Computed values

LiAgAl2Sn2Se8 (space group Imm2) was studied in evGW0@PBEsol, where its computed band gap equals 0.65 eV.
Mg2Zn4Se5Te (space group Cm) (+1% biaxial strain in the (100) plane) was studied in GW (G₀W₀@r2SCAN), where its computed band gap equals 2.44 eV.
VAu4 (space group C2/m) (-1.6% biaxial strain in the (001) plane) was studied in HSE, where its computed band gap equals 0.00 eV.
Ti2S2SeTe (space group Cm) was studied in r2SCAN+rVV10, where its computed band gap equals 0.00 eV.
Within evGW0@r2SCAN, Bi2CuAgO4 (space group P-6m2) is found to have a computed band gap of 1.12 eV.
CO2-III (-2.4% uniaxial strain parallel to [100]) was studied in DD-r2SCANH, where its computed band gap equals 11.84 eV.
Within GW (G₀W₀@HSE06), rhombohedral BiAlO3 (+2% isotropic strain within the (10-10) plane) (remark: doubtful: the step to a band edge, which was taken from another method's bands, may not hold here) is found to have a computed band gap of 4.40 eV.
CaSbAsO6 (space group P-31m) (in the SrSbAsO6 lattice) was studied in r2SCANh, where its computed band gap equals 4.20 eV.
Pb6CdS7 (space group I4/mmm) was studied in GW (G₀W₀@r2SCAN), where its computed band gap equals 1.15 eV.
Within HSE, Bi2InS4I (space group C2/m) (+3% isotropic strain within the (001) plane) is found to have a computed band gap of 2.00 eV.
Within HSEsol, Sr2RuO4 (space group I4/mmm) (under an applied pressure of 15 GPa) is found to have a computed band gap of 0.00 eV.
ordered Hf0.75Zr0.25O2 (space group P-42m) was studied in HSE, where its computed band gap equals 6.08 eV.
Zr2CoNiSi2 (space group C2/m) was studied in HSE, where its computed band gap equals 0.00 eV.
Within HSE, PbMg3SeTe3 (space group Pmm2) is found to have a computed band gap of 1.90 eV.
Within r²SCAN, Cd3Sn2SeTe4 (space group Cm) (in the Pb3Sn2SeTe4 lattice) is found to have a computed band gap of 0.55 eV.
Within TASK, Nb2Sn3S2Se8 (space group P3m1) is found to have a computed band gap of 0.00 eV.
In2MoWN6 (space group R3) was studied in HSE, where its computed band gap equals 2.22 eV.
Mo6MnFeAl4C4 (space group Cm) was studied in r²SCAN, where its computed band gap equals 0.00 eV.
SrPbF6 (space group R-3) was studied in DSH, where its computed band gap equals 7.50 eV.
Mg2WMoN4 (space group P-6m2) was studied in HSE, where its computed band gap equals 1.09 eV.
LiSb3O4Br2 (space group Amm2) (-1% isotropic strain within the (100) plane) was studied in optB88-vdW, where its computed band gap equals 1.67 eV.
Sr4Ga6O12S (space group I-43m) (+1.5% isotropic strain within the (001) plane) was studied in HSE, where its computed band gap equals 3.72 eV.
Within DSH, BaSrNb4O12 (space group P2/m) is found to have a computed band gap of 5.02 eV. Experimentally, Sr0.5Ba0.5Nb2O6 (tetragonal tungsten bronze, P4bm) has a band gap of 3.26 eV (ceramic, spectroscopic ellipsometry).
Cs2Se5 (space group C2/m) (in the Cs2Te5 lattice) was studied in GGA-PBEsol, where its computed band gap equals 0.38 eV.
Within OFR2, CoPt2Pd (space group P4/mmm) (up-down-up-down spin configuration) is found to have a computed band gap of 0.00 eV.
Within HSE, NaLaZr2O6 (space group R3) (-2.25% uniaxial strain along [1-100], other dimensions held) is found to have a computed band gap of 5.56 eV.
Within GGA-PBEsol, PdSe2 (space group Pa-3) (under an applied pressure of 4 GPa) is found to have a computed band gap of 0.00 eV. As measured, PdSe2 (distorted pyrite-type orthorhombic, Pbca) at ambient pressure has a band gap of 0.4 eV.
Within mBEEF, Ca2N2I (space group C2/c) is found to have a computed band gap of 0.00 eV.
C3H7PO2 (space group P-1) was studied in DD-PBE0, where its computed band gap equals 7.86 eV.
Within HSE, B2 RuGa (+0.75% isotropic strain within the (001) plane) is found to have a computed band gap of 0.00 eV.
AgInZnSiTe4 (space group I-4) was studied in HSE, where its computed band gap equals 0.71 eV.
Within PBEsol+D3(BJ), C18H16N2O4 (space group P-1) is found to have a computed band gap of 2.53 eV.